Computed values

compound, space group, system, measured, functional, remark, work function Φ [eV]
Ta2NbC3, Immm, "(0 1 0) surface, film thickness 9.0 Å", -, MS2, -, 3.53
ZnSnBr6, -, "Al(Sn) in a sheet, 1 in every 4 substituted", -, DFT-PBE, -, 7.07
CuAl2-type CrSb2, I4/mcm, "(101) surface, 10.8 Å film", -, DFT-r2SCAN, doubtful, 4.41
B2 YIr, Pm-3m, "(1 1 0) surface, film thickness 9.6 Å", -, DFT-r2SCAN, doubtful, 3.74
Ni3Ga4, C2/m, "(0 0 1) surface, film thickness 9.3 Å", -, DFT-PBE, -, 4.37
TiAlN2, P3m1, "(11-20) surface, film thickness 7.9 Å", -, DFT-PBEsol, -, 3.22
Co3Al4, C2/m, "(001) surface, 13.5 Å film", -, WC, -, 4.21
NiAl, R-3m, "(11-20) surface, film thickness 6.8 Å", "NiAl (CsCl structure (B2), Pm-3m): work function 4.81 eV ((110) face, photoemission low-energy cutoff)", DFT-PBEsol, -, 4.41
WMoSi4, -, "(100) thin film, thickness ≈ 8 Å, indexed as {001} in the underlying tetragonal cell", -, DFT-PBE, -, 4.49
Co6Pd, C2/m, "(1 0 0) surface, film thickness 7.8 Å", -, DFT-PBEsol, -, 4.50
B19 WIr, -, "(1 0 0) surface, film thickness 13.3 Å", -, DFT-r2SCAN, -, 5.00
CoPd, P-3m1, "(10-10) surface, film thickness 9.1 Å", -, DFT-r2SCAN, -, 4.89
omega-Zr, P6/mmm, "(0001) surface, 14.5 Å film", "Zr (P63/mmc): work function 4.21 eV (polycrystal, thermionic)", DFT-PBEsol, -, 3.50
CaSc2CO2, I4/mmm, "(1 0 0) surface, film thickness 5.9 Å", -, DFT-r2SCAN, -, 2.60
Cr3TaCN3, P3m1, "(11-20) surface, 6.9 Å film", -, DFT-r2SCAN, doubtful, 4.05
LaGa2, Imma, "(0 0 1) surface, film thickness 4.2 Å", -, vdW-DF-C09, -, 2.53